Computed values

With r²SCAN+U+rVV10, we obtain for murdochite-type MnNi6O8 in No. 225 a V/N of 9.6 Å³ per atom. In experiments on MnNi6O8 (Fm-3m), the volume is 9.60 Å³/atom (diffraction).
With r²SCAN+U, we obtain for the (001) ScBa2LiO4 surface in No. 123 a surface energy per unit area of 0.99 J/m².
Calculations on Co3MnB4 in No. 6 (without spin polarization) with r²SCAN yield a formation enthalpy of -0.23 eV per atom.
Calculations on the (310) Ru4LaB4 surface in No. 86 with r²SCAN yield a vacuum work function of 4.08 eV.
Calculations on a Li substitutional on Mg (Li_Mg) in PdMgF6 in No. 148 with the study of a defect in DD-RSH-CAM (with r²SCAN's lattice and size correction) yield an EC − ED (DD-RSH-CAM) of 6.09 eV, a defect acceptor level above the VBM (DD-RSH-CAM) of 2.69 eV and a min(ET − EV, EC − ET) for the deepest defect level in DD-RSH-CAM of 2.69 eV.
With r²SCAN, we obtain for the (023) GaZr3C surface in No. 63 a surface energy per unit area of 2.00 J/m².
Calculations on the (3-2-12) Pd4Th3 surface in No. 148 with r²SCAN+rVV10 yield a vacuum work function of 3.45 eV.
Calculations on Li2CaO2 in P-3m1 (gap: HSE06, wavelength: 589, thickness: 500) with r²SCAN with independent particles and HSE06's gap, where absorption reaches 1 per μm (remark: by direct transitions alone, 0.28 eV above the indirect gap) yield a photon energy at α = 1 × 10⁴ cm⁻¹ of 6.67 eV.